- Pt4S3Se2Te3 (P3m1, #156): SCAN+rVV10 volume 21.8 Å³ per atom
- Cs2TeCl4I2 (I4/mmm, #139), at 4.5 GPa: HSE computed band gap 1.84 eV
- BeHg3TeS3 (R3m), -2.4% uniaxial strain along [1-100]: mBEEF volume 24.8 Å³ per atom
- Nb5In3 (Cmmm, #65): PET-OMat-S (machine-learned potential) formation energy 0.03 eV per atom
- BiNbO4 (bismuth niobate) (C2/c, #15), ε_biax = +1% in the (001) plane: r²SCAN volume 13.3 Å³ per atom [expt.: unstrained BiNbO4 (P-1): volume 13.55 Å³/atom (diffraction)]
- RuIrGeSi (Cmmm, #65): DFT-LDA density of states within about 0.2 eV of the Fermi level 0.477 states/eV per atom
- MgCd5S4Te2 (P1, #1): GGA-PBEsol (remark: without LO-TO splitting) highest zone-center phonon frequency 331 cm⁻¹
- Rb2LiBi (Cmcm, #63), ε_biax = +1% in the (001) plane: r2SCAN+SOC volume 42.1 Å³ per atom
- InSbS4 (I-4, #82): HSE06+BSE binding energy of the lowest direct exciton 0.461 eV, energy of the lowest bright exciton 2.493 eV
- ZnScZr2 (P4mm, #99): GGA-PBEsol resistivity times mean free path, ρλ (mean over directions) 19.47 10⁻¹⁶ Ω m², resistivity times mean free path, ρλ (in the basal plane) 15.30 10⁻¹⁶ Ω m², Poisson's ratio (Hill average) 0.328, longitudinal speed of sound in a polycrystal 4.695 km/s, transverse speed of sound in a polycrystal 2.373 km/s, elastic Debye temperature 290.8 K
- MgLa2InN (P4/mmm, #123): r2SCAN-L density of states within about 0.2 eV of the Fermi level 0.312 states/eV per atom
- Ba2SrLa3Ca6 (I4mm), -1.5% biaxial strain in the (110) plane: HSE computed band gap 0.00 eV
- Hf2TiSe3Te3 (P3m1, #156): N12-SX density of states within about 0.2 eV of the Fermi level 0.150 states/eV per atom
- ScRu3C (Pm-3m): HSE density of states within about 0.2 eV of the Fermi level 0.296 states/eV per atom
- Mg7HgO8 (Pmmm, #47): GGA-PBEsol static dielectric constant 14.8
- TiWS2Te2 (P-6m2, #187), +2% uniaxial strain parallel to [11-20]: rVV10 largest spin moment on one atom 0.203 μB, energy relative to the unstrained cell 3.197 meV/atom, uniaxial stress, positive in tension 2.168 GPa
- Cd5S2SeTe2 (I-4m2): r2SCAN+SOC (remark: doubtful: it includes the strain energy of another functional's geometry) formation energy -0.68 eV per atom
- HfZrGe2As2 (P4mm, #99): r²SCAN volume 18.7 Å³ per atom
- AgF2H (P63/mmc, #194), sheared by +4.5% between the [1-100] and [0001] axes: GGA-PBEsol energy relative to the unstrained cell 0.317 meV/atom, shear stress 0.168 GPa
- SrNiRuGe2 (I-4m2), -1.5% biaxial strain in the (001) plane: HSE computed band gap 0.00 eV
- Al2BiAsTe4 (P2/m, #10): r²SCAN formation energy -0.05 eV per atom
- InAl3PAs3 (Pmm2, #25), -2% uniaxial strain parallel to [010]: r²SCAN longest distance from As to its first shell of neighbours 2.601 Å, mean transverse strain 0.505 %
- HfSn2PtS8 (C2/m): r²SCAN computed smallest direct gap 1.096 eV
- SrAl2 (I41/amd, #141), constrained to the SrZn2 lattice: r²SCAN resistivity times mean free path, ρλ (along c) 17.83 10⁻¹⁶ Ω m²
- TaPt2Al (P4/mmm, #123): HISS volume 15.0 Å³ per atom
- Ag5Sn (C2, #5), ε_biax = -3% in the (100) plane: PET-MAD-S 1.6 (machine-learned potential) volume 17.9 Å³ per atom
- SiO2 (silica) (Ibam, #72), at 6 GPa: HSE06+D3 volume 10.9 Å³ per atom [expt.: SiO2 (P3221) at ambient pressure: volume 12.56 Å³/atom (diffraction)]
- MoPt (P-6m2, #187): r²SCAN density of states within about 0.2 eV of the Fermi level 0.727 states/eV per atom, mean Fermi velocity 5.894 10⁵ m/s, Drude plasma energy (mean over directions) 7.065 eV, Drude plasma energy (in the basal plane) 7.276 eV, Drude plasma energy (along c) 6.623 eV, resistivity times mean free path, ρλ (mean over directions) 6.490 10⁻¹⁶ Ω m²
- SrGaAlSe4 (P4/nbm, #125): GGA-PBEsol elastic Debye temperature 237.2 K
- RuCu3Al4 (Cmmm, #65): DFT-LDA (remark: doubtful: it includes the strain energy of another functional's geometry) formation energy -0.37 eV per atom
- In2SeCl4 (I4/mmm, #139): HSE computed band gap 2.58 eV
- GeSi9 (R3m, #160): r²SCAN volume 20.4 Å³ per atom